Computed values

formula	symmetry	system	measured	method	average volume per atom [Å3/atom]
zinc-blende BN	-	-1.5% biaxial strain parallel to (001)	unstrained BN (F-43m): volume 5.91 Å³/atom (diffraction)	PET-OMat-S+D3(BJ) (machine-learned potential)	6
Ba₂MoWO₈	I-4, no. 82	-	-	DFT-LDA	16
InTe	Fm-3m	-3% biaxial strain in the (111) plane	unstrained InTe (Fm-3m): volume 29.22 Å³/atom (diffraction)	PBE+D3	29
CaC2-I	I4/mmm	at 20 GPa	CaC2 (P-1) at ambient pressure: volume 16.32 Å³/atom (diffraction)	RPBE	13
half-Heusler TiCoSb	F-43m	-	-	DFT-LDA	16
ZrTe	P-6m2, no. 187	+2.4% [0001] uniaxial strain	unstrained ZrTe (P-6m2): volume 23.68 Å³/atom (diffraction)	PET-OMAD-S (machine-learned potential)	24
cristobalite-type BAsO₄	-	pressure: 10 GPa	BAsO4 (I-4) at ambient pressure: volume 11.26 Å³/atom (diffraction)	DFT-LDA	10
AuCuAl	F-43m, no. 216	-	-	SevenNet-0 (machine-learned potential)	17
rutile RuO₂	-	+1.5% biaxial strain parallel to (001)	unstrained RuO2 (P42/mnm): volume 10.46 Å³/atom (diffraction)	PET-MAD-S 1.6 (machine-learned potential)	11
YNi2B2C	I4/mmm	-	-	DFT (PBE)	11
α-Ti	P6₃/mmc, no. 194	-	volume 17.64 Å³/atom (diffraction)	PET-OMat-S (machine-learned potential)	17
Na₂ZnGe	F-43m, no. 216	-	Na2ZnGe (Cmcm): volume 23.45 Å³/atom (167 K, diffraction)	PET-OMat-S (machine-learned potential)	20
Ga₂AlP₃	P3m1, no. 156	-	-	PET-MAD-S 1.6 (machine-learned potential)	20
half-Heusler HfNiSn	F-43m, no. 216	-	volume 18.77 Å³/atom (diffraction)	DFT-LDA	18
Al	Fm-3m	+2% uniaxial strain along [001]	unstrained Al (Fm-3m): volume 16.60 Å³/atom (diffraction)	MEAM (force field)	17
InGa2AlP4	I-42m	-	-	DFT (PBEsol)	21
Cu3Au-type ScPt₃	-	+4.5% [001] uniaxial strain	unstrained ScPt3 (Pm-3m): volume 15.45 Å³/atom (diffraction)	PET-MAD-S 1.6 (machine-learned potential)	16
rock-salt ScP	Fm-3m	-	volume 18.74 Å³/atom (diffraction)	DFT (PBEsol)	18
NaZnAs	P4/nmm, no. 129	-	-	DFT-LDA	19
Pb₂ZnSTe₂	P-3m1, no. 164	-	-	DFT (PBEsol)	27
AlB2-type HfB2	P6/mmm	-2.4% uniaxial strain along [0001]	unstrained HfB2 (P6/mmm): volume 9.90 Å³/atom (diffraction)	PET-OMAD-S (machine-learned potential)	10
Ta₃AlC	Pm-3m, no. 221	-	-	PET-OMAD-S (machine-learned potential)	15
LaNi2Si2	I4/mmm	-	-	r2SCAN meta-GGA	16
AlB2-type TaB2	P6/mmm	at 2 GPa	TaB2 (P6/mmm) at ambient pressure: volume 8.81 Å³/atom (diffraction)	PET-OMAD-S (machine-learned potential)	9